First-principles data

Cd2OS (P3m1), at 0.5 GPa by DFT-HSE06 -> calculated lowest direct band-gap energy E_dir 0.580 eV
magnesium sulphate (I-4), uniaxial strain ∥ [001]: -1% by DFT-HSE06 -> calculated lowest direct band-gap energy E_dir 7.446 eV, ΔE vs. the undeformed cell 0.104 meV/atom, uniaxial tensile stress (negative in compression) -0.252 GPa
Li2ClBr (P-4m2), at 1 GPa by DD-r2SCANH -> calculated lowest direct band-gap energy E_dir 8.505 eV
CsLiSnF6 (P312) by DFT-HSE06 -> calculated lowest direct band-gap energy E_dir 7.887 eV
Rb₂AuI (R-3m) by revM11 -> calculated lowest direct band-gap energy E_dir 7.405 eV
Bi2O2S (P-3m1) by DFT-HSE06 -> calculated lowest direct band-gap energy E_dir 2.864 eV
sodium bisulfide (P2₁/m) by HSE12 -> calculated lowest direct band-gap energy E_dir 4.724 eV
ZnGa₂SnN₄ (I-4) by PBEsol+U -> calculated lowest direct band-gap energy E_dir 0.835 eV
B20 RuGe (P213), -1% uniaxial strain along [001] by DFT-HSE06 (remark: doubtful) -> calculated lowest direct band-gap energy E_dir 0.638 eV [experiment: unstrained RuGe (B20 cubic, P213): band gap = 0.15 eV (ceramic, electrical resistivity)]
AlBP2 (P-4m2), +1% biaxial strain in the (001) plane by TASK -> calculated lowest direct band-gap energy E_dir 1.368 eV
Hg₂Zn₃Se₄Te (R3m), ε_biax = +1% in the (0001) plane by DFT-HSE06 -> calculated lowest direct band-gap energy E_dir 0.673 eV, ΔE vs. the undeformed cell 1.616 meV/atom, half-trace of the in-plane stress tensor (compression negative) 0.959 GPa
AgGaSe2O8 (C2/m), -3% biaxial strain in the (001) plane by DFT-PBEsol (remark: doubtful: two programs disagree under PBEsol) -> calculated lowest direct band-gap energy E_dir 1.337 eV
silver aluminium telluride (I-42d), at 8 GPa by DFT-HSE06 -> calculated lowest direct band-gap energy E_dir 2.341 eV [experiment: AgAlTe2 (I-42d) at ambient pressure: band gap = 2.27 eV]
Sc₄In₃N₇ (R3m), uniaxial strain ∥ [0001]: -3% by DD-r2SCANH -> calculated lowest direct band-gap energy E_dir 2.670 eV
ScAlN₂ (R3m) by DFT-HSE06 -> calculated lowest direct band-gap energy E_dir 4.372 eV
Cs2SrCd2S4 (C2/m) by DFT-r2SCAN -> calculated lowest direct band-gap energy E_dir 2.392 eV